Computed values

According to B3PW91, K2 Mg1 Sn1 Te4 in I-42m, no. 121 has a volume of 35.6 Å³/atom.

According to r²SCAN, H2 Hf1 Se1 in Pmn2_1, no. 31 (ε_[100] = -1%, uniaxial) has a lattice constant a of 3.451 Å, a lattice constant b of 5.003 Å, a lattice constant c of 5.509 Å, a density of 9.059 g/cm³, a mean distance to the nearest neighbour of 2.132 Å and a shortest distance from H to its first shell of neighbours of 1.995 Å.

According to LDA, As3O4I in P4/mmm has a density of states within about 0.2 eV of the Fermi level of 0.040 states/eV per atom.

At the PBEsol+U level, Hg1 Pb1 S2 in Cm, no. 8 shows a hole mass (harmonic mean over directions) of 0.469 m_e.

According to HSE, Cu2 Pd1 Sn4 in R-3m, no. 166 has a density of states within about 0.2 eV of the Fermi level of 0.332 states/eV per atom, a shear modulus (Hill average) of 28.93 GPa, a Young's modulus (Hill average) of 77.51 GPa, an elastic constant C11 of 115.8 GPa, an elastic constant C12 of 74.93 GPa and an elastic constant C13 of 53.27 GPa.

According to DSH, KLiSe in P-6m2 (on the lattice of KLiS) has a computed band gap of 4.33 eV.

According to AM05+SOC, stannite-type Cu2FeGeSe4 has a magnetic moment of 0.00 μB/atom.

According to vdW-DF2, Al1 In2 Lu1 in P4/mmm, no. 123 (remark: without LO-TO splitting) has a highest zone-center phonon of 158 cm-1.

At the GAM level, B2 Co1 Ir2 Sc1 in Cccm, no. 66 (biaxial ε∥ = +2%, (010) plane) shows a volume of 12.2 Å³/atom.

At the WC level, PbHg2ZnS4 in I-42m (on the lattice of CdHg2ZnS4) shows a computed band gap of 0.74 eV.

At the HSE level, Cs4 Cu1 O2 Rb1 S1 in P4/mmm, no. 123 shows a computed smallest direct gap of 2.155 eV.

According to WC, HfAuCu4 in F-43m has a formation energy of -0.32 eV/atom.

At the HSE level, CoGe in Pnma shows a volume of 12.6 Å³/atom.

According to PET-OMAD-S (machine-learned potential), Al3 Mg1 Ru2 in P4/mmm, no. 123 (remark: without LO-TO splitting) has a highest zone-center phonon of 416 cm-1.

At the B3PW91 level, HgGa4Sb4Te in R3m shows a computed smallest direct gap of 0.681 eV.

At the HSE06+D3(BJ) level, Hf2 Se5 Te3 Zr2 in Pm, no. 6 shows a density of states within about 0.4 eV of the Fermi level of 0.110 states/eV per atom.

According to optB88-vdW, Au2 La1 Pd1 in R3m, no. 160 has a computed band gap of 0.00 eV.

At the GGA-PBEsol level, Cd1 Hg3 S8 Zn4 in P3m1, no. 156 shows an elastic constant C13 of 48.00 GPa, an elastic constant C33 of 124.5 GPa, an elastic constant C44 of 19.93 GPa, a Poisson's ratio (Hill average) of 0.348, a longitudinal speed of sound in a polycrystal of 4.092 km/s and a transverse speed of sound in a polycrystal of 1.974 km/s.

At the PET-MAD-S 1.6 (machine-learned potential) level, Al1 As1 Ga3 N2 Sb1 in Pmm2, no. 25 shows a bulk modulus of 95 GPa.

At the optB88-vdW level, In2 Ir1 Mg4 Pd1 in P-6m2, no. 187 (at the lattice parameters of Mg4IrNiIn2) shows a density of states within about 0.2 eV of the Fermi level of 0.494 states/eV per atom.

At the LDA (VWN) level, 1T-NbTe2 in P-3m1 (at 2 GPa) shows a computed band gap of 0.00 eV. As measured, NbTe2 (C2/m) at ambient pressure has a band gap of 0 eV (a metal, no gap).

According to LDA, Mo1 Pt1 S2 Te2 in P3m1, no. 156 (remark: doubtful: it includes the strain energy of another functional's geometry) has a formation energy of -0.26 eV/atom.

According to TPSS, Na4SeS in P4/mmm has a computed band gap of 2.38 eV.

At the GGA-PBEsol level, Ag2 Se3 Si1 in Cmc2_1, no. 36 (remark: without LO-TO splitting) shows a highest zone-center phonon of 438 cm-1.

At the HSE03 level, LaCoGa5 in P4/mmm shows a lowest optical phonon at the zone centre (negative if imaginary) of 61.57 cm⁻¹.

According to HSE12, Be1 Mg3 S3 Te1 in R3m, no. 160 has a volume of 22.6 Å³/atom.

At the GGA-PBEsol level, Al1 B1 Cu2 Se4 in I-4, no. 82 shows a bulk modulus of 86 GPa.

According to vdW-DF2, Hg4 S3 Te1 in R3m, no. 160 has a formation energy of 0.01 eV/atom.

According to r²SCAN+D3(BJ), C1 Cl2 Ti2 in P-3m1, no. 164 has a volume of 15.3 Å³/atom.

According to rev-vdW-DF2, Au3 Zn2 in Immm, no. 71 (at the lattice parameters of Au3Cu2) has a density of states within about 0.2 eV of the Fermi level of 0.250 states/eV per atom.

According to GGA-PBEsol, Re1 V1 Zr2 in R-3m, no. 166 has a magnetic moment of 0.00 μB/atom.

At the AM05 level, Al2 Co3 W1 in P4/mmm, no. 123 (biaxial ε∥ = -1.5%, (001) plane) shows a density of states within about 0.2 eV of the Fermi level of 0.472 states/eV per atom, an energy relative to the unstrained cell of 6.495 meV/atom and a mean in-plane stress, positive in tension of -5.977 GPa.